Calculated properties

r²SCAN gives Y3Au2Al7 intermetallic (No. 166) a cell volume per atom of 19.3 Å3/atom.

r2SCAN+rVV10 gives Y6InSi2Te3 (No. 12) a cell volume per atom of 27.9 Å3/atom.

r²SCAN gives NbRhIrZn intermetallic (No. 119) a cell volume per atom of 14.7 Å3/atom.

r²SCAN gives CrNi15Zn4 intermetallic (No. 123) a cell volume per atom of 11.0 Å3/atom.

r²SCAN predicts that rubidium molybdenyl iodate (No. 33) has a cell volume per atom of 16.4 Å3/atom.

r2SCAN+rVV10 gives the rubidium copper gold sulfide RbCuAu2S2 (No. 12) a cell volume per atom of 25.2 Å3/atom.

r2SCAN+U gives the silver lead neptunium oxide Ag2Pb2NpO6 (No. 12) a cell volume per atom of 20.2 Å3/atom.

r²SCAN predicts that LaZrZn17 intermetallic (No. 160) has a cell volume per atom of 15.5 Å3/atom.

r2SCAN+rVV10 gives NaLiPuCl6 (P-31c) a cell volume per atom of 25.1 Å3/atom.

r2SCAN+rVV10 gives C19H17Cl2PPd (No. 2) a cell volume per atom of 11.0 Å3/atom.

r²SCAN predicts that Y2RuRhGa (Imm2) has a cell volume per atom of 19.9 Å3/atom.

r²SCAN predicts that LiScNiSn intermetallic (No. 216) has a cell volume per atom of 15.5 Å3/atom.

r2SCAN+rVV10 predicts that Sr2C2I (No. 2) has a cell volume per atom of 25.7 Å3/atom.

Measurements on C6H4BrCu2N5 (Cc) find a volume of 11.77 Å³/atom (293 K, diffraction). r2SCAN+rVV10 gives C6H4BrCu2N5 (No. 9) a cell volume per atom of 11.2 Å3/atom.

r2SCAN+rVV10 predicts that the hafnium vanadium selenide Hf3VSe8 (No. 166) has a cell volume per atom of 24.8 Å3/atom.

r²SCAN gives CsUBS4 (No. 11) a cell volume per atom of 24.6 Å3/atom.

r²SCAN gives the titanium nickel aluminum antimonide Ti2Ni2AlSb (No. 122) a cell volume per atom of 16.2 Å3/atom.

r²SCAN gives NaLiGeF6 (No. 149) a cell volume per atom of 11.8 Å3/atom.

r²SCAN gives Sc12Co6Ga intermetallic (No. 204) a cell volume per atom of 18.7 Å3/atom.

r²SCAN gives SrYCu2 intermetallic (No. 38) a cell volume per atom of 25.2 Å3/atom.

r²SCAN gives Ba2Ag12In7 intermetallic (No. 174) a cell volume per atom of 22.5 Å3/atom.

r2SCAN+rVV10 gives RbPu2Br7 (Cmmm) a cell volume per atom of 37.8 Å3/atom.

r2SCAN+U gives olivine MgCoSiO4 a cell volume per atom of 10.5 Å3/atom.

r2SCAN+rVV10 gives CsRbPtSe2 (Imm2) a cell volume per atom of 30.3 Å3/atom.

r2SCAN+rVV10 gives CuPO3 (No. 57) a cell volume per atom of 12.7 Å3/atom.

r²SCAN predicts that Ti3Au4In intermetallic (No. 123) has a cell volume per atom of 17.6 Å3/atom.

r²SCAN predicts that AgGa4Al intermetallic (No. 15) has a cell volume per atom of 17.8 Å3/atom.

r²SCAN gives Rb2PtRh2S4 (Fmmm) a cell volume per atom of 24.3 Å3/atom.

r2SCAN+U predicts that the silver nickel plutonium oxide AgNiPuO6 (No. 163) has a cell volume per atom of 12.1 Å3/atom.

r²SCAN predicts that TaCo4Al3 intermetallic (No. 139) has a cell volume per atom of 12.2 Å3/atom.

r²SCAN gives the strontium aluminum molybdenum oxide Sr3Al2MoO9 (No. 164) a cell volume per atom of 11.3 Å3/atom.

r²SCAN gives Ir2Zn3Ga intermetallic (No. 15) a cell volume per atom of 16.3 Å3/atom.